First-principles data

| Compound | Symmetry | System | Theory | Remark | Result | experimental value |
|---|---|---|---|---|---|---|
| MoP₂ | Cmc2₁, No. 36 | +2% biaxial strain in the (100) plane, other dimensions held | LDA | - | DOS within ~0.2 eV of EF 0.167 states/eV per atom; total energy per atom referenced to zero strain 16.54 meV/atom; direction-averaged in-plane stress σip (positive for tension) 9.023 GPa | - |
| Mg₃CdO₄ | Pmmm, No. 47 | - | r²SCAN | - | ΔHf -2.46 eV atom⁻¹ | - |
| B4N2PAs | R3m | -1% uniaxial strain along [0001] | HSE | - | theoretical minimum direct band gap 1.656 eV; total energy per atom referenced to zero strain 1.693 meV/atom; uniaxial stress (tension positive) -5.997 GPa | - |
| Ru₃Cu₂Al₅ | P2/m, No. 10 | - | HSE | doubtful | DOS within ~0.2 eV of EF 0.200 states/eV per atom | - |
| LiYRhAs | F-43m | - | r2SCAN50 | - | theoretical band-gap energy 2.49 eV | - |
| ZnSiN₂ | I4̄2d, No. 122 | +1% biaxial strain in the (001) plane | PBEsol on HSE06 bands + spin-orbit coupling | doubtful: the result may have an error that comes from the set-up or the analysis | p-type carrier mobility at room temperature (orientational average) 40.84 cm² V⁻¹ s⁻¹; mean μp within the strained plane at room temperature 42.54 cm² V⁻¹ s⁻¹; out-of-plane hole mobility at room temperature (normal to the strain plane) 37.43 cm² V⁻¹ s⁻¹ | - |
| MgLaSn | I4/mmm | - | r²SCAN | - | B0 53 GPa | - |
| ZnGa₂Te₂Se₂ | C2, No. 5 | - | GGA-PBEsol | - | ΔHf -0.46 eV atom⁻¹ | - |
| Nb2GaC | R-3m | - | r²SCAN | - | phonon resistivity ρph perpendicular to c at room temperature 32.71 uOhm cm; ρph(300 K) along c 34.89 uOhm cm; dimensionless electron–phonon coupling λel-ph 0.786; electron mean free path at room temperature 4.124 nm | - |
| MgSc₂HfO₆ | R3, No. 146 | - | GGA-PBEsol | - | static dielectric constant ε0 17.7 | - |
| Sr₂MnI₆ | P3̄1m, No. 162 | - | HSE | - | largest single-site spin moment (m_max) 4.560 Bohr magnetons | - |
| 2H-CuAlO₂ | - | - | r²SCAN | - | theoretical band-gap energy 2.26 eV | - |
| Ca2AsPS6 | R3 | +1% biaxial strain in the (0001) plane, other dimensions held | HSE12 | - | theoretical band-gap energy 3.76 eV | - |
| SbP₅ | Cm, No. 8 | - | r2SCAN+D3(BJ) | - | mean atomic volume 21.5 Å^3/atom | - |
| Ga3AlN2P2 | R3m | - | PET-OMat-S (machine-learned potential) | - | B0 99 GPa | - |
| In₃GaSb₄ | I4̄2m, No. 121 | - | r²SCAN | - | mean atomic volume 33.6 Å^3/atom | - |
| Mg₂STe | P3m1, No. 156 | - | GGA-PBEsol | - | mean atomic volume 27.6 Å^3/atom | - |
| TiNiSi | P4/nmm, No. 129 | on the lattice of ZrNiSi | rMS-RPBEl | - | DOS within ~0.2 eV of EF 0.603 states/eV per atom | - |
| Mg2Y3Ag | P4/mmm | - | r²SCAN | - | ρ 4.458 g/cm^3; average nearest-neighbor distance ⟨dNN⟩ 3.214 Å; lattice parameter a 3.734 Å; unit-cell parameter c 11.31 Å; d_avg (Y site to first-shell neighbours) 3.404 Å | - |
| stannite Cu₂HgSnSe₄ | - | +1.5% uniaxial strain along [110] | r²SCAN | - | lattice parameter a 5.910 Å; unit-cell parameter c 11.36 Å; ρ 6.380 g/cm^3; average nearest-neighbor distance ⟨dNN⟩ 2.477 Å; minimum distance from Hg to its nearest neighbors 2.690 Å; longest Hg–X distance (X = first-shell neighbor) 2.693 Å | unstrained Cu2HgSnSe4 (tetragonal, I-42m): density = 6.47 g/cm³; unstrained Cu2HgSnSe4 (I-42m): a = 5.83 Å |
| In₃GaTeS₃ | Pm, No. 6 | +1.5% biaxial strain in the (001) plane | GGA-PBEsol | doubtful | mean electronic dielectric constant ε∞ 12.34; n∞ (orientational average) 3.512 | - |
| LiInO₂ | R3̄m, No. 166 | - | LAK | - | mean atomic volume 11.2 Å^3/atom | - |
| Sr₂RuGa | R3m, No. 160 | - | vdW-DF-cx | - | DOS within ~0.2 eV of EF 0.812 states/eV per atom | - |
| ScIn₂AlN₄ | Cmmm, No. 65 | -3% uniaxial strain along [001] | LDA | - | total energy per atom referenced to zero strain 11.59 meV/atom; uniaxial stress (tension positive) -11.30 GPa | - |